GeSi3C3Sn (P3m1) (-1.2% biaxial strain in the (11-20) plane) was studied in PBE, where its unit-cell parameter a equals 3.355 angstrom, its c lattice constant equals 11.44 angstrom, its ρ equals 4.597 g/cm3, its mean nearest-neighbour (NN) spacing equals 1.987 angstrom, its shortest Sn–neighbor distance in the first coordination shell equals 2.112 angstrom and its maximum first-shell bond length around tin equals 2.221 angstrom. Within PBE, KRbSn2O3 (R-3m) is found to have a unit-cell parameter a of 6.166 angstrom, a c lattice constant of 15.12 angstrom, a ρ of 4.104 g/cm3 and a mean nearest-neighbour (NN) spacing of 2.362 angstrom. Within LDA, LiSrP (P-62m, no. 189) is found to have a volume per atom of 21.1 Å3/atom. Within rVV10, Pb3SO6 (Cmcm, no. 63) is found to have an electron band mass of 0.75 m_0. KSr2Ni8Sn3 (Pnnm, no. 58) was studied in PBE, where its unit-cell parameter a equals 10.90 angstrom, its b equals 12.29 angstrom and its c lattice constant equals 4.131 angstrom. beta-titanium was studied in PBE, where its volume per atom equals 17.3 Å3/atom. Measurements on it find a volume of 17.68 Å³/atom (298 K, diffraction). RbMg4ScAs4 (P2/m) was studied in LDA (remark: doubtful: it includes the strain energy of another functional's geometry), where its ΔE_f equals -0.70 eV per atom. Within PBE, W2MoSi6 (C222) (+2.4% uniaxial strain along [100], other dimensions held) is found to have a mean nearest-neighbour (NN) spacing of 2.584 angstrom, a shortest Si–neighbor distance in the first coordination shell of 2.576 angstrom and a maximum first-shell bond length around silicon of 2.739 angstrom. CdSn2ZnO4 (Imm2) (at 6 GPa) was studied in r2SCAN+D3(BJ), where its volume per atom equals 14.5 Å3/atom. titanium dioxide (P6_222, no. 180) was studied in CHGNet 0.3.0 (machine-learned potential), where its volume per atom equals 20.2 Å3/atom. In experiments on TiO2 (P42/mnm), the volume is 10.39 Å³/atom (diffraction). Within MACE-MPA-0 (machine-learned potential), MgSc2C2 (P-6m2, no. 187) ((0001) biaxial strain, ε = -0.5%) (remark: without LO-TO splitting) is found to have a highest phonon wavenumber at q = 0 (without LO–TO splitting) of 581 cm^-1. Within PBE, In4P2AsSb (R3m) is found to have a VRH shear modulus G of 24.04 GPa, a VRH-averaged elastic modulus E of 61.94 GPa, an elastic modulus C11 of 84.09 GPa, an elastic modulus C12 of 34.02 GPa, an elastic modulus C13 of 26.85 GPa and an elastic modulus C33 of 94.81 GPa. Within PBE+U, KNiZrF7 (Cmcm) is found to have a largest atomic spin magnetic moment of 1.860 Bohr magnetons. Within PBE, Ge2STe (P4/mmm) (at 1.5 GPa) is found to have a unit-cell parameter a of 4.032 angstrom, a c lattice constant of 5.705 angstrom, a ρ of 5.459 g/cm3, a mean nearest-neighbour (NN) spacing of 2.851 angstrom, a shortest Te–neighbor distance in the first coordination shell of 2.851 angstrom and a maximum first-shell bond length around tellurium of 2.853 angstrom. Within HSE06, a free-standing 2D crystal of NiFI is found to have a largest atomic spin magnetic moment of 1.586 Bohr magnetons. Within r²SCAN, SnSSe (P3m1, no. 156) ((0001) biaxial strain, ε = -2.4%) is found to have a calculated lowest direct band-gap energy E_dir of 1.018 eV.